{"formula": "GdRh₅H₄", "sg": "#66", "xc": "r²SCAN", "largest atomic moment [μB]": 6.95, "magnetisation [T]": 0.74, "size of the spin polarisation at Fermi level [%]": 1, "lead of parallel spins over the best other order [meV per magnetic atom]": 2}
{"formula": "NaMnSb", "sg": "#129", "xc": "r2SCAN+rVV10", "largest atomic moment [μB]": 4.14, "magnetisation [T]": 0.00, "lead of parallel spins over the best other order [meV per magnetic atom]": -338, "experiment": "ordered moment 4.08 μB (powder, for Mn, 24 K, neutron diffraction)"}
{"formula": "CsTiF₄", "sg": "#65", "xc": "r²SCAN", "remark": "the magnetic order is undecided", "largest atomic moment [μB]": 0.93, "magnetisation [T]": 0.00}
{"formula": "LiVF3", "sg": "R3c", "xc": "r2SCAN+U", "largest atomic moment [μB]": 2.28, "magnetisation [T]": 0.64, "lead of parallel spins over the best other order [meV per magnetic atom]": 1.2}
{"formula": "Mn₂Cu₅GaAs₂", "sg": "#139", "xc": "r2SCAN+rVV10", "largest atomic moment [μB]": 3.83, "magnetisation [T]": 0.00, "size of the spin polarisation at Fermi level [%]": 0.0, "lead of parallel spins over the best other order [meV per magnetic atom]": -131}
{"formula": "BaGdAuSe₃", "sg": "#63", "xc": "GGA-PBE", "largest atomic moment [μB]": 6.88, "magnetisation [T]": 0.00, "lead of parallel spins over the best other order [meV per magnetic atom]": -3}
{"formula": "KScV3O5", "sg": "P2/m", "xc": "r2SCAN+U", "remark": "the magnetic order is undecided", "largest atomic moment [μB]": 2.22, "magnetisation [T]": 0.15, "lead of parallel spins over the best other order [meV per magnetic atom]": -237}
{"formula": "Na₂VS₂F", "sg": "#164", "xc": "r²SCAN", "largest atomic moment [μB]": 1.66, "magnetisation [T]": 0.00}
{"formula": "GdPdP", "sg": "#62", "xc": "r²SCAN", "largest atomic moment [μB]": 7.02, "magnetisation [T]": 1.48, "size of the spin polarisation at Fermi level [%]": 49, "lead of parallel spins over the best other order [meV per magnetic atom]": 2}
{"formula": "MoCl₃", "sg": "#59", "xc": "r²SCAN", "largest atomic moment [μB]": 1.78, "magnetisation [T]": 0.00, "lead of parallel spins over the best other order [meV per magnetic atom]": -577}
{"formula": "Li₄Fe₃O₇", "sg": "#12", "xc": "r2SCAN+U", "largest atomic moment [μB]": 3.83, "magnetisation [T]": 0.38, "size of the spin polarisation at Fermi level [%]": 100, "lead of parallel spins over the best other order [meV per magnetic atom]": -21}
{"formula": "ScIr₃B₂", "sg": "#191", "xc": "GGA-PBE", "largest atomic moment [μB]": 0.23, "magnetisation [T]": 0.00, "size of the spin polarisation at Fermi level [%]": 0.0, "lead of parallel spins over the best other order [meV per magnetic atom]": -1}